First-principles data

- V-Os compound VOs in Pm-3m: DFT (PBEsol) atomic volume 13.3 A^3/atom
- CrOBr in Pmmn: r2SCAN meta-GGA atomic volume 18.1 A^3/atom; vs experiment: volume = 17.40 Å³/atom (diffraction)
- titanium tantalum oxide TiTaO4 in Pc: r2SCAN+U atomic volume 11.3 A^3/atom
- sodium calcium copper oxide Na2CaCu3O6 in C2/m: r2SCAN meta-GGA atomic volume 11.7 A^3/atom
- Pa-Ga compound PaGa2 in I4_1/amd: r2SCAN meta-GGA atomic volume 20.9 A^3/atom
- RbLi6OsO6 in R-3m: r2SCAN meta-GGA atomic volume 10.0 A^3/atom
- iron vanadium oxide Fe2V3O8 in Cm: r2SCAN+U atomic volume 10.7 A^3/atom
- potassium gold telluride KAuTe in Pmma: r2SCAN meta-GGA atomic volume 36.5 A^3/atom; vs experiment: KAuTe (P63/mmc): volume = 30.36 Å³/atom (diffraction)